{"compound": "Te8S", "space_group": "C2", "method": "DFT-HSE06", "calculated VBM–CBM gap [eV]": 0.85}
{"compound": "cadmium cyanamide (CdCN2)", "space_group": "P6_3/mmc", "method": "DFT-HSE06", "calculated Eg (direct) [eV]": 3.52, "calculated electronic band gap Eg with SOC included [eV]": 3.50}
{"compound": "NiAlSi", "space_group": "P4/nmm", "method": "r²SCAN, from the optical spectrum", "intraband plasma energy ħω_p [eV]": 6.91}
{"compound": "Hf2TiSnB4", "space_group": "P-6m2", "method": "DFT-r2SCAN", "bulk elastic modulus [GPa]": 193}
{"compound": "TiOS", "space_group": "I4/m", "method": "r²SCAN+rVV10", "modulus of elasticity in shear [GPa]": 50, "elastic modulus [GPa]": 128}
{"compound": "magnesium telluride (MgTe)", "space_group": "F-43m", "method": "r²SCAN+rVV10, at 300 K with vibrations", "equilibrium volume at 300 K (r2SCAN + phonons) [Å³ per atom]": 33.62, "lab value": "MgTe (P63mc): volume 33.00 Å³/atom (diffraction)"}
{"compound": "Sc3ZnO", "space_group": "Pm-3m", "method": "DFT-PBEsol", "formation enthalpy [eV atom⁻¹]": -1.48}
{"compound": "LaAlN2", "space_group": "P3_121", "method": "DFT-r2SCAN", "formation enthalpy [eV atom⁻¹]": -1.59}
{"compound": "Mg2BeTa6O11", "space_group": "P3m1", "system": "temperature: 300", "method": "DFT-HSE06", "lattice thermal conductivity along the c axis at 300 K (BTE, HSE06) [W/(m·K)]": 4.81}
{"compound": "NaDy3Mn4B16", "space_group": "Pm", "method": "DFT-r2SCAN", "volume per atom [Å³ per atom]": 9.5}
{"compound": "SnMo2O6", "space_group": "P2_1/c", "method": "r²SCAN+U", "net spin moment [Bohr magnetons per atom]": 0.44}
{"compound": "NaSrHgBi", "space_group": "P4/nmm", "method": "phonons at Γ and the response to a field (r²SCAN+rVV10)", "static permittivity entered in the AMSET transport calculation": 35.5, "effective POP energy [meV]": 12}
{"compound": "TiGe3O8", "space_group": "Pmmm", "method": "DFT-HSE06", "net spin moment [Bohr magnetons per atom]": 0.00}
{"compound": "AuSbTe", "space_group": "C2/c", "method": "r²SCAN+rVV10", "calculated VBM–CBM gap [eV]": 0.23}
{"compound": "NiBe6", "space_group": "R-3", "system": "spin-orbit: if heavy", "method": "r²SCAN with the coupling to phonons", "γ (r2SCAN, with SOC correction if any) [mJ/(mol K²)]": 6.23}
{"compound": "calcium metaniobate (CaNb2O6)", "space_group": "C2/m", "method": "DFT-r2SCAN", "volume per atom [Å³ per atom]": 13.8, "lab value": "CaNb2O6 (Pbcn): volume 12.41 Å³/atom (diffraction)"}